DFT results

hexagonal Mg2Ni [P6222], -3% uniaxial strain along [0001]
functional: PW91
density of states N(E) averaged over approximately EF ± 0.4 eV: 0.433 states/eV per atom

Al1 Ga1 N2 [P3m1, no. 156]
functional: r²SCAN
calculated smallest direct gap: 3.214 eV

Ga1 Ge1 Sb3 Se8 Sn1 [Pm, no. 6]
functional: PET-MAD-S 1.6 (machine-learned potential)
remark: doubtful: it includes the strain energy of another functional's geometry
E_form: -0.14 eV atom⁻¹

Al2 Ga1 [I4/mmm, no. 139], under 5 GPa
functional: GGA-PBEsol
a: 2.839 Å
density: 4.415 g/cm3
average nearest-neighbor distance ⟨dNN⟩: 2.775 Å
longest Ga bond length in the first coordination shell: 2.839 Å
(V − V0)/V0: -5.811 %

15R-zinc(II) sulfide, -0.5% [11̄00] uniaxial strain
functional: Stillinger-Weber (force field)
mean atomic volume: 19.7 Å³ per atom
measured: unstrained ZnS (15-layer polytype, R3m): volume = 19.85 Å³/atom (diffraction)

alpha-NaOH [Cmcm]
functional: AM05
transverse elastic wave velocity in the polycrystal: 2.826 km/s
Debye temperature derived from elastic moduli: 419.6 K

Mo1 N8 Nb7 [Pmm2, no. 25]
functional: GGA-PBEsol
mean atomic volume: 10.3 Å³ per atom

MgCd3S2Se2 [Amm2], -2.4% biaxial strain in the (010) plane
functional: r²SCAN
hole effective mass (harmonic mean over directions): 0.376 mₑ

Al1 Fe1 Ni2 [P4/mmm, no. 123]
functional: GGA-PBE
lowest zone-center optical phonon frequency (negative if imaginary): 158.8 cm-1

Co1 Cu1 [P3m1, no. 156]
functional: GGA-PBE
magnetization M: 0.82 Bohr magnetons per atom

C2 Cr2 Pd1 [Immm, no. 71]
functional: GGA-PBE
mean atomic volume: 10.3 Å³ per atom

Al1 Cu2 Ir1 [P4/mmm, no. 123]
functional: MACE-MPA-0 (machine-learned potential)
remark: without LO-TO splitting
maximum zone-center phonon frequency (no LO-TO splitting): 255 cm-1

S1 Se1 Sn1 [P2/m, no. 10], uniaxially strained by +3% along [001], zero transverse strain
functional: PBE+D3(BJ)
remark: doubtful
εs: 19.0

In3 Ni1 [Immm, no. 71]
functional: GGA-PBEsol
lowest zone-center optical phonon frequency (negative if imaginary): 48.43 cm-1

Cd1 Sb2 Sn1 [P3m1, no. 156], +1% [0001] uniaxial strain
functional: vdW-DF-C09
density of states N(E) averaged over approximately EF ± 0.2 eV: 0.259 states/eV per atom
strain-induced change in total energy: 0.621 meV/atom
applied uniaxial stress (σ > 0 for tension): 0.543 GPa

Cd1 Se1 Te1 Zn1 [Pmm2, no. 25], +2% [010] uniaxial strain
functional: Stillinger-Weber (force field)
mean atomic volume: 28.2 Å³ per atom

As1 P1 Si2, nanosheet
functional: GGA-PBE
remark: doubtful
ionization energy: 5.74 eV

Ba3 Mn4 O12 Pb1 [P3̄m1, no. 164]
functional: HSE
remark: not the ground state
largest local spin magnetic moment μ_spin: 3.033 Bohr magnetons

Hf1 N5 Ti2 Zr2 [R3m, no. 160], +0.75% (0001) biaxial strain
functional: GGA-PBEsol
mean atomic volume: 10.8 Å³ per atom

cadmium(II) iodide, nanosheet
functional: LDA
electron affinity χ: 4.04 eV

rock-salt potassium fluoride, -1% [001] uniaxial strain
functional: PBE+D3(BJ)
mean atomic volume: 19.0 Å³ per atom
measured: unstrained KF (Fm-3m): volume = 19.11 Å³/atom (diffraction)

Bi2 La1 O6 Sc1 [R3, no. 146]
functional: PET-OMat-S (machine-learned potential)
lowest zone-center optical phonon frequency (negative if imaginary): 76.56 cm-1

ε-iron monosilicide [P2₁3, no. 198], under 6 GPa
functional: MACE-MPA-0 (machine-learned potential)
lowest zone-center optical phonon frequency (negative if imaginary): 190.4 cm-1

Fe1 Ni1 [Pm3̄m, no. 221]
functional: WC
remark: doubtful: it includes the strain energy of another functional's geometry
E_form: 0.11 eV atom⁻¹

CsCNS [Pnma], -1% biaxial strain in the (001) plane
functional: PET-OMat-S (machine-learned potential)
mean atomic volume: 28.1 Å³ per atom
measured: unstrained CsCNS (Pnma): volume = 26.31 Å³/atom (diffraction)

Hf3 O8 Ti1 [Pmm2, no. 25]
functional: GGA-PBE
hole effective mass (harmonic mean over directions): 1.701 mₑ

W [Im-3m]
functional: SCAN
mean atomic volume: 15.7 Å³ per atom
measured: volume = 15.85 Å³/atom (298 K, diffraction)

BaPb3 [R-3m], -0.75% biaxial strain in the (0001) plane
functional: r²SCAN
mean atomic volume: 34.0 Å³ per atom

indium [R3̄m, no. 166]
functional: GGA-PBE
remark: doubtful: the k-mesh, or the interpolation on it, may be too coarse
average nearest-neighbor distance ⟨dNN⟩: 3.239 Å
a: 3.608 Å
cell length c: 7.442 Å
mean bond length between the In site and its 3 nearest neighbours: 3.239 Å

Cr1 P3 Ta1 W1 [P3m1, no. 156]
functional: LDA
E_form: -0.69 eV atom⁻¹

Al2 S1 Se1, nanosheet
functional: PBE0@PBE
remark: doubtful
ionization energy: 6.92 eV

Co1 Ni1 Ru1 Si6 [I4mm, no. 107], under 4.5 GPa
functional: GGA-PBEsol
mean atomic volume: 13.0 Å³ per atom